| Formula | Symmetry | System | Functional | Remark | Result | lab value |
|---|---|---|---|---|---|---|
| Fe1 Pd1 Si2 Ti1 | No. 119 | constrained to the ZrFePdSi$_{2}$ lattice | DFT (r2SCAN) | - | N(E) within ~0.2 eV of E$_{F}$ 0.630 states/eV per atom | - |
| Lu4 O4 Se4 Ti1 | No. 12 | - | DFT-PBEsol | doubtful: it includes the strain energy of another functional's geometry | E$_{f}$ -2.7 eV/atom | - |
| Ge1 Si1 V1 Zr1 | No. 25 | (001) biaxial strain, ε = -2.4% | MACE-MPA-0 (machine-learned potential) | doubtful: it relaxed to a cell whose proportions differ from the given one's by over 8% | atomic volume 17 A^3/atom | - |
| Ni2GeSi | P21/m | - | DFT-PBEsol | - | a-axis length 5.235 Å; cell length b 3.373 Å; unit cell dimension c 5.669 Å; ρ 7.237 g/cm³; mean NN distance 2.294 Å; ∠(a, c) of the conventional cell 90.09 deg | - |
| 33R-SiC | R3m | -3% uniaxial strain along [1-100] | GFN1-xTB (tight binding) | - | m$_{e}$* 0.57 m_0 | unstrained SiC (α, P63mc): electron mass = 0.6 m_e (averaged effective mass) |
| Rh3 Si2 | No. 164 | (0001) biaxial strain, ε = +1% | MACE-MPA-0 (machine-learned potential) | - | energy relative to the unstrained structure 2.553 meV atom⁻¹; average in-plane stress (tensile positive) 2.901 GPa | - |
| ordered In$_{0.75}$Al$_{0.25}$P | No. 215 | - | DFT (r2SCAN) | - | atomic volume 24 A^3/atom | - |
| rock-salt magnesia | - | - | LAK | - | atomic volume 9 A^3/atom | volume = 9.31 Å³/atom (296 K, diffraction) |
| CdHg4S5 | I-4m2 | - | PW91 | - | atomic volume 27 A^3/atom | - |
| SnSe$_{2}$ (tin(IV) selenide) | No. 186 | constrained to the SnS$_{2}$ lattice | PBE+D3(BJ) | - | bulk elastic modulus 69 GPa | - |
| Ba1 Fe1 S1 Te1 | No. 25 | - | DFT-PBEsol | - | magnetization M 0.7 Bohr magnetons per atom | - |
| LaAl$_{2}$ (lanthanum dialuminide) | No. 227 | constrained to the CaAl$_{2}$ lattice | DFT-PBEsol | - | mean NN distance 2.972 Å; mean distance between the lanthanum site and the 16 closest atoms 3.332 Å | - |
| Nb4CN3 | P-3m1 | -1.6% biaxial strain in the (11-20) plane | PET-MAD-S 1.6 (machine-learned potential) | - | atomic volume 11 A^3/atom | - |
| Cu3Se2 | P-421m | +1.5% biaxial strain in the (001) plane | DFT-PBEsol | - | atomic volume 17 A^3/atom | unstrained Cu3Se2 (P-421m): volume = 17.54 Å³/atom (diffraction) |
| Fe1 Mn1 Pt6 | No. 123 | - | DFT-PBEsol | - | N(E) within ~0.2 eV of E$_{F}$ 0.841 states/eV per atom; spin polarization near the Fermi level -0.43 %; highest spin magnetic moment among all atomic sites 3.735 μ_B | - |
| Pd1 Si2 Ti1 | No. 31 | +1% [001] uniaxial strain, lateral dimensions fixed | DFT-PBEsol | - | N(E) within ~0.2 eV of E$_{F}$ 0.422 states/eV per atom; energy relative to the unstrained structure 1.099 meV atom⁻¹; uniaxial tensile stress (negative in compression) 2.673 GPa | - |